Simulation summary

## rhombohedral As4 B1 Ga3 [#160]
PET-OMAD-S (machine-learned potential) results
volume: 20.3 Å³ per atom

## trigonal calcium nitride fluoride [#164]
GW (G₀W₀@PBE) results
calculated smallest direct gap: 2.435 eV

## CdHgZnS3 [P3m1], -3.6% biaxial strain in the (0001) plane, other dimensions held
Stillinger-Weber (force field) results
energy relative to the unstrained cell: 34.70 meV/atom
mean in-plane stress, positive in tension: -6.826 GPa

## rock-salt TiN [Fm-3m], +3% biaxial strain in the (110) plane
GGA-PBE results
volume: 10.0 Å³ per atom
lab value: unstrained TiN (Fm-3m): volume = 9.51 Å³/atom (diffraction)

## trigonal Cd1 Hg1 Te4 Zn2 [#156]
PET-OMAD-S (machine-learned potential) results
elastic constant C44: 14.59 GPa

## trigonal gadolinium orthoaluminate [#156]
SevenNet-0 (machine-learned potential) results
volume: 12.8 Å³ per atom
lab value: GdAlO3 (Pnma): volume = 10.38 Å³/atom (295 K, diffraction)

## monoclinic Al1 Ga5 N6 [#8], (100) biaxial strain, ε = +4.5%
GFN1-xTB (tight binding) results
energy relative to the unstrained cell: 29.66 meV/atom
mean in-plane stress, positive in tension: 7.728 GPa

## monoclinic Hf2 O8 Ti1 Zr1 [#3]
HSE results
calculated smallest direct gap: 4.621 eV

## trigonal Ga1 In3 Se4 [#156], (0001) biaxial strain, ε = +2%
PBE+D3(BJ) results
volume: 29.0 Å³ per atom

## B1 columbium carbide, under biaxial strain of +1.6% in the (001) plane, other dimensions fixed
PBE+SOC results
density of states within about 0.2 eV of the Fermi level: 0.384 states/eV per atom
mean Fermi velocity: 7.740 10⁵ m/s

## α-cristobalite GeO2 [P41212]
PET-OMat-S+D3(BJ) (machine-learned potential) results
shear modulus (Hill average): 22.49 GPa
Young's modulus (Hill average): 50.74 GPa
elastic constant C11: 48.16 GPa
elastic constant C12: 7.60 GPa
elastic constant C13: 13.62 GPa
elastic constant C33: 38.95 GPa
lab value: GeO2 (amorphous, vitreous): shear modulus = 18.1 GPa (298 K), Young's modulus = 45 GPa (77 K)

## orthorhombic Au1 Li1 Te1 [#63]
GGA-PBEsol results
formation energy: -0.40 eV per atom

## diantimony trisulfide, two-dimensional (2D) nanosheet, +1.6% uniaxial strain along the shortest lattice vector, other dimensions fixed
HSE06@PBE results
calculated band gap: 1.14 eV

## tetragonal Mo1 S4 Sn1 [#115]
SCAN results
remark: doubtful: it includes the strain energy of another functional's geometry
formation energy: -0.14 eV per atom

## tetragonal Li2 Mg1 O4 Zr1 [#119]
PET-MAD-S 1.6 (machine-learned potential) results
volume: 9.9 Å³ per atom

## trigonal C4 Ge4 Si7 Ta1 [#156]
PET-MAD-S 1.6 (machine-learned potential) results
remark: doubtful: it includes the strain energy of another functional's geometry
formation energy: 0.23 eV per atom

## rhombohedral Bi2 Fe1 O6 Sc1 [#146]
r²SCAN results
remark: doubtful: it includes the strain energy of another functional's geometry
formation energy: -2.03 eV per atom

## orthorhombic Al1 Cl2 Cr1 O2 [#25], +3% [010] uniaxial strain
LDA+U results
remark: doubtful
mean electron effective mass: 1.16 electron masses

## orthorhombic K1 Ni2 O4 Rb3 [#38], under biaxial strain of +2.4% in the (001) plane, other dimensions fixed
r²SCAN results
largest spin moment on one atom: 1.282 μB

## tetragonal Ni1 Zr2 [#140], at p = 2 GPa
GGA-PBEsol results
remark: without LO-TO splitting
highest zone-center phonon frequency: 234 cm⁻¹

## trigonal Cd1 Hg1 S1 Se1 [#156]
GGA-PBE results
remark: doubtful
elastic constant C44: 12.35 GPa
Poisson's ratio (Hill average): 0.364
longitudinal speed of sound in a polycrystal: 3.266 km/s
transverse speed of sound in a polycrystal: 1.511 km/s
elastic Debye temperature: 166.1 K

## rutile tin(IV) oxide, at p = 8 GPa
GLLB-SC results
hole mass (harmonic mean over directions): 1.701 m_e

## MnFeCoGe [F-43m]
GGA-PBEsol results
density of states within about 0.2 eV of the Fermi level: 0.610 states/eV per atom
mean Fermi velocity: 1.612 10⁵ m/s
spin polarisation near the Fermi level: 91.01 %
largest spin moment on one atom: 2.580 μB

## monoclinic sodium indium double tungstate [#3]
r²SCAN results
remark: doubtful: it includes the strain energy of another functional's geometry
formation energy: -2.27 eV per atom

## trigonal Hg1 Se1 Te1 Zn1 [#156], (11-20) biaxial strain, ε = -1.5%
PET-OMat-S (machine-learned potential) results
energy relative to the unstrained cell: 3.046 meV/atom
mean in-plane stress, positive in tension: -1.085 GPa

## monoclinic Pd1 Pt1 Se3 Te1 [#7], (001) biaxial strain, ε = +1%
rev-vdW-DF2 results
lattice constant a: 7.564 Å
lattice constant b: 6.024 Å
lattice constant c: 6.072 Å
density: 7.995 g/cm³
mean distance to the nearest neighbour: 2.491 Å
shortest distance from Te to its first shell of neighbours: 2.590 Å

## hexagonal Mn2 P3 Tl1 [#187], at p = 9 GPa
GGA-PBE results
density of states within about 0.2 eV of the Fermi level: 0.666 states/eV per atom
spin polarisation near the Fermi level: 50.85 %
largest spin moment on one atom: 0.989 μB

## triclinic Hf1 O8 Ti1 Zr2 [#1], (100) biaxial strain, ε = -0.5%
GGA-PBE results
calculated band gap: 2.96 eV

## TiO2(B) [C2/m], -1% uniaxial strain along [010]
Buckingham (force field) results
volume: 11.9 Å³ per atom
lab value: unstrained TiO2 (P42/mnm): volume = 10.38 Å³/atom (diffraction)

## monoclinic Ge1 Ir1 Ni1 Si1 [#6], (001) biaxial strain, ε = -1.5%
GGA-PBE results
density of states within about 0.2 eV of the Fermi level: 0.367 states/eV per atom
energy relative to the unstrained cell: 5.586 meV/atom
mean in-plane stress, positive in tension: -4.158 GPa

## tetragonal Hf1 O6 Pb2 Ti1 [#123], at p = 4 GPa
GGA-PBE results
volume: 13.2 Å³ per atom

## hexagonal Ge1 O4 Si1 [#187], at p = 2 GPa
r²SCAN results
change in volume: -1.377 %